Task: estimate the HSE06 result for PbHg4Se2Te3 (I-4m2).
Answer: calculated minimum direct band gap 0.497 eV

Q: What does DD-r2SCANH give for magnesium sulphide (MgS) (P3m1)?
A: The calculated minimum direct band gap is 5.691 eV.

Task: estimate the BLYP result for In4GaN5 (R-3m).
Answer: calculated minimum direct band gap 0.300 eV
As measured, Ga0.2In0.8N (alloy, P63mc) has a band gap of 0.98 eV (film, 10 K, photoluminescence).

Task: estimate the LDA result for beryllium selenide (BeSe) (P-3m1).
Answer: calculated minimum direct band gap 4.154 eV
Experimentally, BeSe (zincblende, F-43m) has a smallest direct gap of 5.5 eV (direct gap at zone centre).

Task: estimate the HSE06 result for scheelite-type lutetium vanadate.
Answer: calculated minimum direct band gap 4.136 eV and median optical transition energy 8.371 eV
When LuVO4 (I41/amd) is measured, the band gap is 3.87 eV (luminescence excitation spectra).

Q: What does DD-r2SCANH give for KNaTl2Cl8 (I-4) (uniaxial [100] strain of -2%)?
A: The calculated minimum direct band gap is 4.817 eV.

Task: estimate the HSE12 result for hafnium(IV) telluride (HfTe2) (P63mc) (ε_biax = +1.6% in the (0001) plane).
Answer: calculated minimum direct band gap 1.339 eV

Q: What does HSE06 give for Y6WS12 (R-3)?
A: The calculated minimum direct band gap is 1.410 eV.

Q: What does TPSS give for Ga2Al5P4As3 (R3m)?
A: The calculated minimum direct band gap is 1.784 eV.

Task: estimate the DD-r2SCANH result for Li7TaO6 (R3) (sheared by +1.5% between the [11-20] and [1-100] axes).
Answer: calculated minimum direct band gap 7.814 eV

Task: estimate the evGW0@r2SCAN result for In3Al2P3Sb2 (Imm2) (+1% uniaxial strain along [100]).
Answer: calculated minimum direct band gap 1.189 eV

Task: estimate the PBEsol result for alpha-PbO2-type SnO2 (Pbcn) (-2.4% uniaxial strain along [001]).
Answer: calculated minimum direct band gap 1.277 eV
Experiment gives SnO2 (Pbcn) a band gap of 3.74 eV (film, optical transmission).

Q: What does HSE06 give for InBiO4 (Cmcm) (at the lattice parameters of InVO4)?
A: The calculated minimum direct band gap is 1.766 eV.

Task: estimate the B1WC result for KS3 (C2).
Answer: calculated minimum direct band gap 2.780 eV

Task: estimate the HSE06 result for Mg4P2BrCl (I-4).
Answer: calculated minimum direct band gap 2.896 eV

Q: What does evGW0@PBEsol give for B8N2AsP3Sb2 (C2)?
A: The calculated minimum direct band gap is 1.867 eV and the median optical transition energy is 5.961 eV.